Formula  Space group  Case  expt.  Theory  Remark  Result
Y3Sc3Al2N8  R3m  -  -  HSE06  -  theoretical smallest direct gap 1.863 eV
CsPbCO3H  P-6m2  at 4.5 GPa  -  r²SCAN  -  volume 16.5 Å³/atom
U2OsC2  I4/mmm  +1.2% biaxial strain in the (001) plane  -  PBEsol  -  volume 14.6 Å³/atom
Rb2NbI6  Fm-3m  -  -  PET-MAD-S 1.6 (machine-learned potential)  -  volume 41.7 Å³/atom
C9H3F2NO2S  C2/c  -  -  HSE06+D3(BJ)  -  theoretical smallest direct gap 3.795 eV
Na5HF4  C2/m  -  -  PBEsol  -  theoretical band gap 4.11 eV
WCo3  Pm-3n  spins ferromagnetic  -  PBEsol  -  formation energy 0.10 eV/atom
ordered Ba2.5Sr1.5CaZn  I4mm  I4mm order with 53% unlike pairs  -  PBEsol  -  volume 44.3 Å³/atom
NiAs-type BaO  P6_3/mmc  at 16 GPa  -  TASK  doubtful  hole mass (harmonic mean over directions) 1.018 m_e
Al2PoTe2  Imm2  -  -  PBEsol  doubtful  electron effective mass 0.37 m_e
C18H10Cl2O2S2  P-1  -  optical gap 2.08 eV (295 K, optical spectroscopy)  LDA  -  theoretical smallest direct gap 1.245 eV
Bi2S3  P2_1/m  -  Bi2S3 (Pnma): Young's modulus 41.5 GPa, longitudinal speed of sound 2.864 km/s, transverse speed of sound 1.6 km/s  SOGGA  -  shear modulus (Hill average) 11.81 GPa; Young's modulus (Hill average) 30.30 GPa; Poisson's ratio (Hill average) 0.282; longitudinal speed of sound in a polycrystal 2.511 km/s; transverse speed of sound in a polycrystal 1.383 km/s